DFT results

WV2C3 in Amm2, No. 38 by LDA => calculated E_gap 0.00 eV
W3Zn2CdIn6 in Fmmm, No. 69 by r²SCAN => average volume per atom 18.4 Å^3/atom
Al5N3O3 in Pmm2, No. 25 by PBEsol => Hill shear modulus 61.93 GPa, aggregate Young's modulus Y (VRH) 159.4 GPa, polycrystalline Poisson's ratio ν (Hill average) 0.287, longitudinal wave velocity of the polycrystalline aggregate 8.323 km s⁻¹, polycrystalline transverse sound velocity 4.550 km s⁻¹
TlGaCl6 in R-3, No. 148 by r2SCAN+D3(BJ)-ATM => reciprocal of the direction-averaged inverse hole effective mass 1.973 m_e
NaNCO in R3m by SevenNet-0 (machine-learned potential) => formation energy from the elements -1.02 eV/atom [experiment: formation enthalpy = -405 kJ/mol, or -1.05 eV/atom (298.15 K, critically evaluated thermochemical data)]
Co4GaAlSn2 in Pmmm by r²SCAN => magnetic moment 0.37 μ_B/atom
Cs2VI3F in Immm, No. 71, +1% uniaxial strain along [010] by HSE06 => lattice parameter a 4.295 Å, lattice parameter b 6.230 Å, lattice parameter c 19.78 Å, D_calc 4.495 g/cm³, average distance from each atom to its closest neighbor 2.952 Å, smallest first-neighbour distance of vanadium 2.147 Å
V6CN2 in P-31m, No. 162 by HSE06 => average DOS within approximately ±0.2 eV of the Fermi level 0.339 states/eV per atom, Hill shear modulus 152.3 GPa, aggregate Young's modulus Y (VRH) 391.0 GPa, c11 501.4 GPa, c12 194.2 GPa, c13 202.4 GPa
cadmium selenide in P42/mnm, No. 136, +3.6% shear strain between [110] and [001] by HSE06 => calculated direct band gap 1.592 eV, E_strained − E_unstrained 1.545 meV per atom, shear stress τ 0.452 GPa [experiment: unstrained CdSe (α, P63mc): band gap = 1.74 eV (298 K)]
Ag2SnPbBr6 in Cm, No. 8 by r2SCAN+rVV10 => average volume per atom 35.1 Å^3/atom
lanthanum yttrium oxide in P-3m1, No. 164, +2% uniaxial strain along [0001] by HSE06 => calculated E_gap 5.54 eV
HfZrSi in P63/mmc, No. 194 by PBEsol => formation energy from the elements -0.62 eV/atom
CsRb3Sb2F10 in Amm2, No. 38 by GW (G0W0@r2SCAN) => calculated E_gap 7.92 eV
HfTiS2Se2 in P2/m by r2SCAN+rVV10 => calculated E_gap 0.28 eV
MgZn3O4 in P-4m2, No. 115, on the lattice of CdZn3O4 by r2SCAN0 => calculated direct band gap 3.711 eV [experiment: Mg0.25Zn0.75O (alloy, wurtzite, P63mc): band gap = 3.8 eV (film, 300 K, optical absorption)]
Sc2RuAg2 in I4/mmm, No. 139 by HSE06 (remark: without LO-TO splitting) => ω_max(Γ) 312 1/cm
FrLiMgTeSe in C2221, No. 20 by r2SCAN+SOC => reciprocal of the direction-averaged inverse hole effective mass 1.766 m_e
Zn2GeTe4 in I-42m, No. 121 by PBEsol (remark: doubtful) => average electronic part of the relative permittivity 12.23, n_∞ (orientational average) 3.498
Rb3TeF in Pm-3m, +1% biaxial strain in the (001) plane by DD-r2SCANH+SOC => calculated E_gap 3.87 eV
chalcopyrite zinc silicon arsenide in I-42d, No. 122, at 6 GPa by PBEsol => frequency of the lowest Γ-point optical mode (negative values denote imaginary frequencies) 60.52 1/cm, isotropic average of the lattice thermal conductivity tensor at 300 K 19.90 W m⁻¹ K⁻¹, lattice thermal conductivity κ_⊥ (normal to c) at 300 K 20.21 W m⁻¹ K⁻¹, c-axis phonon thermal conductivity κ_ph at T = 300 K 19.28 W m⁻¹ K⁻¹, orientation-averaged phonon thermal conductivity at 300 K for isotopically pure material 20.43 W m⁻¹ K⁻¹ [experiment: ZnSiAs2 (I-42d) at ambient pressure: thermal conductivity = 0.14 W/(cm K) (300 K)]
Hg4ZnS4Se in R3m, No. 160 by LDA => calculated E_gap 0.00 eV
CsAlTe2 in C2/c, No. 15 by AM05 => formation energy from the elements -0.80 eV/atom
NiAl7 in Fm-3m, No. 225 by PBEsol (remark: doubtful: the k-mesh, or the interpolation on it, may be too coarse) => average DOS within approximately ±0.2 eV of the Fermi level 0.475 states/eV per atom
ScSbSe in P4/nmm, No. 129 by LDA => formation energy from the elements -1.19 eV/atom